Calculated properties

Task: estimate the DFT (LDA) result for MnPtS4 (P2/m).
Answer: highest spin moment of any atom 2.362 Bohr magnetons

Task: estimate the PET-OMat-S (machine-learned potential) result for InGaAsSb (R3m).
Answer: lowest zone-centre optic mode frequency (negative when imaginary) 40.90 1/cm

Task: estimate the AM05 result for chromium mononitride (P-6m2).
Answer: density of states within about 0.2 eV of the Fermi energy 0.656 states/eV per atom and average electron speed at the Fermi level 3.473 10⁵ m/s

Q: What does DFT-PBE give for In2O3 (Pbcn)?
A: The calculated minimum direct band gap is 0.768 eV.
In experiments on In2O3 (Ia-3), the optical gap is 3.7 eV (roughly, the onset of strong absorption, above a weak onset, at an unstated temperature).

Task: estimate the revPBE result for Ti3HfCN3 (R3m).
Answer: density of states within about 0.2 eV of the Fermi energy 0.362 states/eV per atom

Q: What does PET-OMAD-S (machine-learned potential) give for InGa3PAs3 (Pmm2) (ε_[010] = +3%, uniaxial)?
A: The E_strained − E_unstrained is 5.582 meV atom⁻¹ and the tension-positive uniaxial stress is 2.523 GPa.

Task: estimate the PET-MAD-S 1.6 (machine-learned potential) result for Ga2NP (R3m).
Answer: volume 15.6 A^3/atom

Task: estimate the optB88-vdW result for Fe2Pt3 (R-3m) (-1.5% biaxial strain parallel to (0001), zero out-of-plane strain).
Answer: density of states within about 0.2 eV of the Fermi energy 1.062 states/eV per atom, electron spin polarization in an energy window around E_F 2.33 % and highest spin moment of any atom 2.488 Bohr magnetons

Q: What does DFT-PBEsol give for Sr2RuSnO6 (I4/m)?
A: The volume is 12.6 A^3/atom.

Q: What does DFT-PBEsol give for TiAgCoAl (Pmmm)?
A: The density of states within about 0.2 eV of the Fermi energy is 0.905 states/eV per atom, the average electron speed at the Fermi level is 3.045 10⁵ m/s, the Drude plasma energy ħω_p averaged over directions is 4.401 eV and the ρ_0λ averaged over transport directions is 9.365 10⁻¹⁶ Ω m².

Task: estimate the PW91 result for Li2Cu4BiAsO8 (P4mm) (using the Li2Pd4BiAsO8 cell parameters) (remark: doubtful).
Answer: density of states within about 0.4 eV of the Fermi energy 0.366 states/eV per atom

Task: estimate the DFT-PBEsol result for TiNbO4 (I-4m2) (at a pressure of 2.5 GPa).
Answer: volume 11.9 A^3/atom

Task: estimate the PBE+U result for MnCoSi2O6 (C2/c).
Answer: highest spin moment of any atom 4.640 Bohr magnetons

Q: What does DFT-PBEsol give for NbVO4 (Cmmm) (remark: not the ground state; doubtful)?
A: The density of states within about 0.4 eV of the Fermi energy is 0.671 states/eV per atom.

Q: What does DFT-PBE give for LiLaSb2 (P4/nmm) (-0.75% biaxial strain in the (001) plane) (remark: doubtful)?
A: The density of states within about 0.2 eV of the Fermi energy is 0.196 states/eV per atom.

Q: What does DFT (LDA) give for Mg2Co3Ni3C2 (P-4m2) (-1.5% biaxial strain in the (001) plane)?
A: The volume is 10.0 A^3/atom.